According to GGA-PBEsol, S incorporated on the Te sublattice (site 3 of 3) in Zr5Te6 (P-3m1) (site fraction 1/18) has a ΔE_sub of -0.84 eV.
At the HSE level, the neutral Ni vacancy (site 3 of 3) in NbNi7 (P-6m2) (supercell of 24 atoms, under niobium-rich conditions) (remark: doubtful: it includes the strain energy of another functional's geometry) shows a ΔEf of 1.50 eV.
According to LDA, Mn substituting for Ge in β-MoGe2 (I4/mmm) (25% Mn) has a near-Fermi-level density of states (DOS, window half-width ≈ 0.4 eV) of 0.663 states/eV per atom, a spin polarization ratio near the Fermi energy of 30.08 %, a net spin magnetic moment per cell of 2.695 μ_B and a maximum spin magnetic moment on a single atom of 2.513 μ_B.
According to SG4, the (010) surface of Zr2IrP (P21/m) (7.6 Å film) has an E_vac − EF of 3.67 eV.
At the PBEsol+SOC level, CaMnAsH (P4/nmm) shows a near-Fermi-level density of states (DOS, window half-width ≈ 0.2 eV) of 0.365 states/eV per atom, a maximum spin magnetic moment on a single atom of 1.794 μ_B and a maximum absolute site-resolved orbital moment m_orb of 0.028 μ_B.
At the r²SCAN+rVV10 level, a sheet of V2Pt3Se5Te5 (Cm) (2 layers) shows a near-Fermi-level density of states (DOS, window half-width ≈ 0.2 eV) of 0.202 states/eV per atom, a spin polarization ratio near the Fermi energy of 30.08 % and a maximum spin magnetic moment on a single atom of 1.372 μ_B.
At the HSE level, ordered Rb2Al2.5In0.5 (Imm2) shows a unit cell dimension a of 6.408 Å, a lattice parameter b of 15.98 Å, a c of 6.535 Å, a ρ_calc of 2.937 g/cc, an avg. NN distance rNN of 3.056 Å and an average distance between Al and its 4 nearest neighbours of 2.741 Å.
At the GGA-PBEsol level, Nb incorporated on the Ti sublattice in TiGaAl (I4_1/amd) (site fraction 1/8) shows a ΔE_sub of 0.36 eV.
At the PET-OMAD-S (machine-learned potential) level, HfTaNb (P3m1) (remark: without LO-TO splitting) shows a highest phonon wavenumber at q = 0 (without LO–TO splitting) of 147 1/cm.
According to HSE, the neutral Bi vacancy in LiBaBi (P4/nmm) (24-atom simulation cell) (remark: doubtful) has a net spin magnetic moment per cell of 0.500 μ_B and a maximum spin magnetic moment on a single atom of 0.009 μ_B.
According to SevenNet-l3i5 (machine-learned potential), MoPtNi6 (Fmmm) has an atomic volume of 11.9 A^3/atom.
According to SG4, Ni2AgSn4 (C2/m) has a near-Fermi-level density of states (DOS, window half-width ≈ 0.4 eV) of 0.378 states/eV per atom.
At the mBEEF level, Hf2NbSnS8 (P2/m) shows a near-Fermi-level density of states (DOS, window half-width ≈ 0.4 eV) of 0.269 states/eV per atom.
According to PET-OMat-S+D3(BJ) (machine-learned potential), a neutral Al-on-As antisite defect (site 3 of 7) in Ga7AlAs7Sb (R3m) (pure-element reservoirs, 48-atom supercell) has a ΔEf of 3.21 eV.
At the HSE level, 2H-molybdenum ditelluride (P6_3/mmc) shows a calculated maximum gap around the Fermi energy of 1.178 eV and a calculated gap between the highest occupied and lowest unoccupied levels of 1.178 eV. Experimentally, it has a band gap of 0.88 eV (2H, 300 K, infrared measurement at ambient conditions).
According to GGA-PBEsol, Ta2Al3 (Fdd2) has an atomic volume of 15.9 A^3/atom.